Calculated properties

Hf₂RuZn in No. 123 / DFT-PBEsol / ΔEf -0.5 eV per atom
VSb₂ (vanadium diantimonide) in No. 140 / hybrid DFT (HSE06) / volume 20 Å³/atom [experiment: volume 20.18 Å³/atom (293 K, diffraction)]
TaIrGe in No. 189 / DFT (LDA) / ΔEf -0.4 eV per atom
Cs₂K₂OI₂ in No. 139 / DFT-PBEsol / electron effective mass 0.33 m_e
Ag₂InF₅ in No. 71 / DFT-PBEsol / theoretical energy band gap 0.7 eV
orthorhombic perovskite potassium niobate, biaxially strained by +1.2% in the (001) plane / WC / volume 13 Å³/atom [experiment: unstrained KNbO3 (Amm2): volume 12.94 Å³/atom (diffraction)]
TaW₂Ga in No. 123 / DFT-PBEsol / elastic tensor component C13 174.8 GPa / elastic tensor component C33 430.0 GPa / elastic tensor component C44 108.9 GPa / direction-averaged ωp 4.476 eV / ħω_p,ab 3.605 eV / c-axis unscreened plasma energy 5.840 eV
BaFeSO₆ in No. 149 / DFT-PBEsol (remark: doubtful: the gap is so narrow that the bands may be inverted) / direction-averaged hole mass mh (harmonic mean) 2.069 m_e
FeIr3 in P4/mmm, +3.6% biaxial strain in the (110) plane, other dimensions held / DFT-PBEsol / average nearest-neighbor distance ⟨dNN⟩ 2.665 angstrom / shortest bond length from Fe to its first coordination sphere 2.665 angstrom / longest center-to-vertex distance in the Fe coordination polyhedron 2.761 angstrom
SrCuSn in P63/mmc, on the lattice of SrCuGe / r2SCAN+D3(BJ)-ATM / N(E) within ~0.2 eV of EF 0.604 states/eV per atom
Ru₂Rh in No. 15 / DFT-PBEsol (remark: doubtful) / direction-averaged ωp 6.352 eV
rock-salt LaO in Fm-3m, +3% biaxial strain in the (001) plane, other dimensions held / DFT-PBEsol / electron-phonon resistivity at 300 K 20 micro-ohm cm [experiment: unstrained LaO (NaCl type, Fm-3m): resistivity 270 μΩ cm (300 K)]
In₃Pb in No. 221 / BEEF-vdW / volume 30 Å³/atom
AgMn₂InTe₄ in No. 121, biaxially strained by +1.5% in the (001) plane / PBEsol+DMFT / maximum dynamically screened moment of a d shell in the paramagnetic state 4.821 μB / highest instantaneous on-site magnetic moment of the d electrons 4.840 μB
Sr₂HfS₄ in No. 55, +1% [010] uniaxial strain, lateral dimensions fixed / hybrid DFT (HSE06) / theoretical energy band gap 2.5 eV
Cd₃HgSe₃Te in No. 156 / DFT (r2SCAN) (remark: doubtful) / κph ∥ c at 300 K 1.021 W/(m·K)
Au₂CaSnS₃Te in No. 8 / r2SCAN+SOC (remark: doubtful: it includes the strain energy of another functional's geometry) / ΔEf -0.6 eV per atom
Hf₂RuAl₃ in No. 166 / DFT (LDA) / N(E) within ~0.2 eV of EF 0.806 states/eV per atom
Li₂PbGeTe₂SSe in No. 8 / rVV10 (remark: doubtful: it includes the strain energy of another functional's geometry) / ΔEf -0.6 eV per atom
VPd₂Cu in No. 123 / DFT (r2SCAN) / calculated density 10.01 g cm⁻³ / average nearest-neighbor distance ⟨dNN⟩ 2.653 angstrom / cell parameter a 2.731 angstrom / unit cell dimension c 7.280 angstrom / average of the 12 shortest interatomic distances from the Cu site 2.679 angstrom
TaNi₂Al₃ in No. 123 / DFT-PBEsol / lowest zone-centre optic mode frequency (negative when imaginary) 107.6 1/cm / basal-plane resistivity due to electron-phonon scattering at 300 K 13.67 micro-ohm cm / c-axis electron-phonon resistivity at 300 K 14.92 micro-ohm cm / electron-phonon interaction constant lambda 0.303 / electron mean free path λ (300 K) 11.45 nm
LuCd₂ in No. 191 / DFT-PBEsol / basal-plane ρλ 12.84 10⁻¹⁶ Ω m² / out-of-plane (c-axis) ρλ product 7.220 10⁻¹⁶ Ω m²
In₃TeSeS in No. 156 / TM (remark: doubtful) / N(E) within ~0.2 eV of EF 0.435 states/eV per atom
Na₂LaScTe₄ in No. 10 / DD-RSH-CAM / theoretical energy band gap 2.0 eV
Na₂AgScCl₆ in No. 148 / r2SCAN+D3(BJ)-ATM / volume 24 Å³/atom
ordered MgS₀.₅Te₀.₅ in No. 156, -3% [0001] uniaxial strain, lateral dimensions fixed / hybrid DFT (HSE06) / theoretical energy band gap 2.5 eV
TiWNbC3 in P3m1 / hybrid DFT (HSE06) (remark: without LO-TO splitting) / highest-frequency Γ mode without LO–TO splitting 682 1/cm
Mg2PbS3 in P-3m1 / r2SCAN+SOC / ΔEf -1.3 eV per atom
BaHfBi₂ in No. 166, biaxially strained by -2% in the (0001) plane / DFT (r2SCAN) / N(E) within ~0.2 eV of EF 0.198 states/eV per atom / avg. Fermi velocity vF 5.926 10⁵ m/s / strain-induced change in total energy 6.263 meV per atom / average in-plane stress (tensile positive) -1.506 GPa
Mo₃Cu₂Al₃ in No. 156 / EAM (force field) / volume 17 Å³/atom
AuSn in P21/m / DFT (r2SCAN) / N(E) within ~0.2 eV of EF 0.414 states/eV per atom / avg. Fermi velocity vF 10.44 10⁵ m/s
HfMoSe₂Te₂ in No. 164 / rVV10 / incompressibility 37 GPa